DFT results

crystal & space group & case & theory & remark & result & observed \\
\hline
K$_{2}$CaZnF$_{6}$ & Fm$\bar{3}$m & - & HSE06 hybrid DFT & - & isotropic Poisson ratio (VRH) 0.308; longitudinal acoustic velocity (polycrystalline average) 5.569 km/s; shear sound speed (polycrystalline) 2.934 km/s; θ$_{D}$^el 392.6 K & - \\
In$_{3}$GaSe$_{2}$S$_{2}$ & Cm & - & HSE06+D3(BJ) & - & bulk modulus B 39 GPa & - \\
rock-salt zinc telluride & - & - & SCAN & - & theoretical band-gap energy 0.00 eV & ZnTe (F-43m): band gap = 2.3 eV (bulk) \\
TaCuAl$_{4}$ & P4/mmm & - & r2SCAN meta-GGA & - & DOS within ~0.2 eV of E$_{F}$ 0.472 states/eV per atom; unscreened plasma energy averaged over polarisation directions 4.934 eV; unscreened plasma energy in the basal plane 4.937 eV; ħω_p,c 4.930 eV; ⟨ρλ⟩ (orientational average) 12.31 10⁻¹⁶ Ω m²; ρλ perpendicular to the c-axis 12.13 10⁻¹⁶ Ω m² & - \\
CdZnGeSe$_{4}$ & I$\bar{4}$ & - & PET-MAD-S 1.6+D3(BJ) (machine-learned potential) & without LO-TO splitting & maximum zone-center phonon frequency (no LO-TO splitting) 276 1/cm & - \\
CsBrF & I4/mmm & - & r2SCAN meta-GGA & without LO-TO splitting & maximum zone-center phonon frequency (no LO-TO splitting) 275 1/cm & - \\
Be4Te3Se & Amm2 & +3% biaxial strain in the (010) plane, other dimensions held & mBJ & - & theoretical band-gap energy 2.52 eV & - \\
HfS$_{2}$ (hafnium(IV) sulfide) & C2/m & - & GW (G0W0@r2SCAN) & - & theoretical band-gap energy 2.01 eV & HfS2 (P-3m1): band gap = 1.96 eV (indirect) \\
ZrTa$_{2}$Rh$_{9}$ & P$\bar{3}$m1 & -2% uniaxial strain parallel to [11$\bar{2}$0] & HSE06 hybrid DFT & - & theoretical band-gap energy 0.00 eV & - \\
BaRhInSn & R3m & - & PET-OMat-S (machine-learned potential) & without LO-TO splitting & maximum zone-center phonon frequency (no LO-TO splitting) 164 1/cm & - \\
GaAlB$_{2}$N$_{4}$ & R3m & at 20 gigapascals & r2SCAN meta-GGA & - & average volume per atom 7.8 Å3/atom & - \\
ordered EuSe$_{0.25}$Te$_{0.75}$ & R$\bar{3}$m & - & r2SCAN+SOC & - & magnetization M 3.48 Bohr magnetons per atom & - \\
CaGeO3 & Cmcm & - & PET-MAD-S 1.6 (machine-learned potential) & - & average lattice thermal conductivity at 300 K 18.15 W/m-K; direction-averaged lattice contribution to the thermal conductivity at 300 K with every element isotopically pure 18.59 W/m-K & - \\
CaAg2S2 & P-3m1 & - & DFT-LDA & doubtful: it includes the strain energy of another functional's geometry & formation energy per atom -0.98 eV/atom & - \\
CsBrF6 & R-3m & - & DFT (PBEsol) & - & theoretical band-gap energy 3.93 eV & - \\
SbAuNiSn & P3m1 & - & DFT-LDA & - & DOS within ~0.2 eV of E$_{F}$ 0.410 states/eV per atom; mean Fermi velocity ⟨v$_{F}$⟩ 7.510 10⁵ m/s & - \\
BaS$_{2}$ (barium disulfide) & I4/mcm & +1.5% biaxial (001) strain at constant perpendicular cell length & SCAN & - & theoretical min. direct gap 2.203 eV & - \\
Cd$_{2}$HgS$_{2}$Te & P3m1 & - & r2SCAN+D3(BJ) & - & average volume per atom 28.1 Å3/atom & - \\
BaRh$_{2}$GeAs & I4mm & - & HISS+SOC & without LO-TO splitting & maximum zone-center phonon frequency (no LO-TO splitting) 276 1/cm & - \\
Li$_{2}$CdGeS$_{3}$Se & Cm & - & r2SCAN meta-GGA & - & electron band mass 0.25 m_e & - \\
Fe$_{2}$RhAu & C2/m & - & r2SCAN meta-GGA & - & magnetization M 1.81 Bohr magnetons per atom & - \\
Ruddlesden-Popper dibarium stannate & - & +1.5% uniaxial strain parallel to [100] & GW (G0W0@HSE06) & - & theoretical band-gap energy 4.91 eV & - \\
AuGaSe$_{2}$O$_{8}$ & C2/m & - & HLE16 & - & theoretical band-gap energy 1.57 eV & - \\
SrMgIn$_{2}$ & Fm$\bar{3}$m & - & DFT (PBEsol) & without LO-TO splitting & maximum zone-center phonon frequency (no LO-TO splitting) 151 1/cm & - \\
wolframite InTaO4 & P2/c & +0.5% uniaxial strain along [010] & DFT (PBEsol) & - & average volume per atom 12.1 Å3/atom & unstrained InTaO4 (P2/c): volume = 11.98 Å³/atom (diffraction) \\
Zr$_{3}$GeO$_{8}$ & I$\bar{4}$2m & +1% (110) biaxial strain & HSE12s & - & theoretical min. direct gap 6.242 eV & - \\
In2LuAlS6 & R3 & - & DFT-LDA & doubtful: it includes the strain energy of another functional's geometry & formation energy per atom -1.14 eV/atom & - \\
Ta$_{5}$NbIr$_{2}$Ni$_{4}$ & I4/mmm & - & r2SCAN meta-GGA & - & DOS within ~0.4 eV of E$_{F}$ 0.881 states/eV per atom; ω$_{max}$(Γ) of the simulation cell 228.9 1/cm; energy relative to the composition-weighted average of Nb$_{3}$IrNi$_{2}$ and Ta$_{3}$IrNi$_{2}$ in their P4/mmm forms -2.610 meV per atom & - \\
HfAuAl & P6$_{3}$/mmc & - & DFT (PBEsol) & - & formation energy per atom -0.57 eV/atom & - \\
PdKCsGe2 & P-6m2, no. 187 & - & DFT (PBEsol) & - & minimum optical phonon frequency ω$_{min}$ at the Γ point (imaginary modes negative) 21.85 1/cm & - \\
ordered WSe0.5S0.5Te & Pm & - & optB88-vdW & - & average volume per atom 23.5 Å3/atom & - \\
CsHF & C2/m & +0.75% uniaxial strain parallel to [100] & HSE06+BSE & - & E$_{b}$ (lowest direct exciton) 1.323 eV; energy of the lowest optically active exciton 6.008 eV; index of refraction n at a wavelength of 589 nm accounting for electron-hole attraction 1.564 & - \\